- TiVSnS6, sheet, +1% biaxial strain in its plane: r²SCAN density of electronic states g(E) within roughly 0.2 eV on either side of the Fermi level 0.243 states/eV per atom, spin polarization ratio near the Fermi energy 89.32 %, largest atomic spin magnetic moment 0.946 μB
- PbSrTi2O6 in No. 25: PBE calculated bandgap 2.3 eV [experimental value: Pb0.5Sr0.5TiO3 (alloy): optical gap = 3.55 eV (film)]
- Zn4InScO7 in No. 194, +3% biaxial strain in the (0001) plane: CHGNet 0.3.0 (machine-learned potential) cell volume per atom 13 Å3/atom
- WMoS4, freestanding sheet: HSEsol VBM depth below vacuum 6.3 eV
- ScAlAs2 in P4/mmm: r²SCAN average band velocity magnitude at E_F 6.573 10⁵ m/s
- In7AlN6Sb2 in Pm: BLYP formation energy per atom 0.0 eV/atom
- Ti2Ni2GeSi in No. 11, +1% biaxial strain in the (010) plane: LDA (remark: doubtful: the average over energy may be far from the value at the Fermi level itself, and can even change the other way) density of electronic states g(E) within roughly 0.4 eV on either side of the Fermi level 0.559 states/eV per atom
- CuCr4VS8 in No. 216, -1.5% biaxial strain in the (001) plane: MACE-MPA-0 (machine-learned potential) (remark: not the ground state) E_strained − E_unstrained 2.681 meV atom⁻¹, average in-plane stress (σ_xx + σ_yy)/2 (tensile > 0) -1.619 GPa
- KYPdO3 in No. 44: PBEsol direction-averaged hole mass m_h (harmonic mean) 1.971 m_e
- NaLaSn2O6 in No. 123: PBEsol calculated minimum direct band gap 2.183 eV
- PdPt3Ge2Si2 in No. 6, -1.2% biaxial strain in the (001) plane: PBE a-axis lattice constant 5.728 angstrom, lattice constant b 3.585 angstrom, c-axis length 6.192 angstrom, mass per unit volume 11.66 g/cm³, mean nearest-neighbour distance 2.471 angstrom, minimum distance from Si to its nearest neighbors 2.427 angstrom
- InGaSe3, freestanding sheet, +2% uniaxial strain in its plane, at right angles to a shortest lattice vector: PET-MAD-S 1.6 (machine-learned potential) E_strained − E_unstrained 2.539 meV atom⁻¹, uniaxial stress (tension positive) 1.464 N/m
- MgZn3O4 in No. 156: HSE06@PBE calculated minimum direct band gap 2.981 eV [experimental value: Mg0.25Zn0.75O (alloy, wurtzite, P63mc): band gap = 3.8 eV (film, 300 K, optical absorption)]
- Zr2WMoS8 in No. 156, +1.5% uniaxial strain along [1-100]: LDA (remark: doubtful) density of electronic states g(E) within roughly 0.4 eV on either side of the Fermi level 0.159 states/eV per atom
- PtOS in No. 129: PBEsol cell volume per atom 12 Å3/atom
- Cu2InAlO4 in P-3m1, -1.6% biaxial strain in the (0001) plane: PBEsol E_strained − E_unstrained 4.877 meV atom⁻¹, average in-plane stress (σ_xx + σ_yy)/2 (tensile > 0) -3.936 GPa